Computed values

Compound; Symmetry; Case; expt.; Functional; Calculated band gap [eV]
PbSi₅N₈; R3̄m; under biaxial strain of +1.5% in the (0001) plane; -; DFT-LDA; 0.83
InAlPSb; P-4m2; -3% uniaxial strain along [100]; -; r²SCAN; 0.30
ZrNbN2; Imma; +1% uniaxial strain along [100], other dimensions held; -; GGA-PBE; 0.00
IrMn; P4/mmm; under biaxial strain of +1.2% in the (001) plane; -; GGA-PBEsol; 0.00
CoMn; R3̄m; lattice parameters set to CoAl values; -; GGA-PBEsol; 0.00
Hf₄C₃N; R3̄m; under biaxial strain of +0.5% in the (0001) plane; -; AM05; 0.00
Ru4GeSi3; R3; -1.5% biaxial strain in the (0001) plane; -; GGA-PBE; 0.15
Cs₂AgSbI₆; P4/mmm; -; -; GGA-PBEsol; 0.00
Mn₅Ge₃; P6₃/mcm; lattice parameters set to Mn₅Si₃ values; unstrained Mn5Ge3 (P63/mcm): band gap 0 eV (metallic, no gap); GGA-PBE; 0.00
CuScO₂; R3̄m; lattice parameters set to CuInO₂ values; unstrained CuScO2 (3-layer polytype, R-3m): optical gap 3.88 eV (powder, UV-vis absorption spectra); optB88-vdW; 2.11
cubic CsPbCl₃; -; -; -; GW (G0W0@PBE); 3.14
Zr₂SiPb; Pmn2₁; -3% uniaxial deformation along [010]; -; r²SCAN; 0.00
AlN; P6₃/mmc; -; AlN (wurtzite, P63mc): band gap 6.28 eV (300 K); PBE+D3; 4.78
ordered AlP₀.₅As₀.₅; R3m; -; -; HSE06@PBE; 2.06
3R-MoS₂; R3m; under biaxial strain of -1.5% in the (0001) plane; -; GW (G0W0@PBE); 1.19
CdHgAsCl; R3m; -; -; GGA-PBE; 0.00